DFT results

optB88-vdW run on Nb5TeSeS2 (Cm) finished: DOS near E_F (about ±0.4 eV) = 0.546 states/eV per atom
LDA run on Mo2C (Pbcn) finished: DOS near E_F (about ±0.4 eV) = 0.557 states/eV per atom
LDA run on TlGaGe2Te2 (R3m) (remark: without LO-TO splitting) finished: highest Γ-point phonon frequency = 274 cm⁻¹
r2SCAN run on CoNiFe14N4 (I4/mmm) finished: total magnetic moment per atom = 2.02 μ_B/atom
PBE run on (010) KSb2 surface (C2/m), 8.4 Å film finished: CBM depth below vacuum = 3.53 eV
LDA run on WTeSe (C2/m), nanosheet, 2 layers finished: ionization potential (IP) = 5.00 eV
MS2 run on Si2GeC (P1), neutral C vacancy (site 2 of 3), 36-atom cell, from the pure elements (remark: doubtful: it includes the strain energy of another functional's geometry) finished: formation energy E_f = 2.00 eV
PBEsol run on scheelite HfGeO4, V_{O}^{×}, 24-atom cell, from the pure elements (remark: doubtful: it includes the strain energy of another functional's geometry) finished: formation energy E_f = 4.22 eV
PBEsol run on (111) L12 Fe3Pt surface (Pm-3m), 4.2 Å film finished: total magnetic moment per atom = 2.22 μ_B/atom
LDA run on PtCdSb3 (I4mm), nanosheet, 3 layers finished: DOS near E_F (about ±0.2 eV) = 0.517 states/eV per atom
PBE run on (100) TiSi surface (Cmmm), 9.1 Å film finished: DOS near E_F (about ±0.2 eV) = 0.841 states/eV per atom
mBJ run on Mg3ZnSn2O8 (R-3m), Al substituting for Sn, 1 in 4 finished: total magnetic moment per cell = 1 Bohr magnetons, largest single-site spin moment (m_max) = 0.182 Bohr magnetons
LDA run on TiTaCo6 (P4/mmm) finished: DOS near E_F (about ±0.4 eV) = 1.176 states/eV per atom
PBE run on rutile VO2 finished: cell volume per atom = 10.0 Å^3/atom; vs lab value: volume 9.77 Å³/atom (diffraction)
PBEsol run on B4N3P (Cm) finished: a = 5.968 Å, lattice parameter b = 2.571 Å, c = 9.253 Å, ρ_calc = 2.722 g/cm^3, average distance from each atom to its closest neighbor = 1.521 Å, β (conventional cell) = 92.62 degrees
rev-vdW-DF2 run on (0001) ZrTi3 surface (P63/mmc), 9.4 Å film (remark: doubtful: it includes the strain energy of another functional's geometry) finished: E_surf = 2.03 J/m2
HSE06@PBE run on 2H-PbI2, nanosheet, 3 layers finished: CBM depth below vacuum = 3.63 eV
PBEsol run on NbW (Cmme) finished: DOS near E_F (about ±0.2 eV) = 0.623 states/eV per atom
r2SCAN run on TaNbC2 (C2/m), (100) surface, 11.1 Å film finished: WF = 3.53 eV
LDA run on (001) MnP-type IrSi surface, 6.3 Å film finished: DOS near E_F (about ±0.2 eV) = 0.432 states/eV per atom
PBE+D4 run on tetragonal AgI finished: cell volume per atom = 30.0 Å^3/atom; vs lab value: AgI (P6mm): volume 34.45 Å³/atom (diffraction)
PBEsol run on Cd4SSeTe2 (Cm) finished: ΔH_f = -0.45 eV atom⁻¹
rVV10 run on Mg2FeClBr5 (P3m1), V_{Mg}^{×} (next to 6 Br), 36-atom cell finished: mean outward NN displacement Δr around the defect = 0.040 Å, maximum atomic displacement in the host lattice = 0.087 Å
PBEsol run on (100) HgSO4 surface (Pmn21), 6.6 Å film finished: ionization potential (IP) = 7.51 eV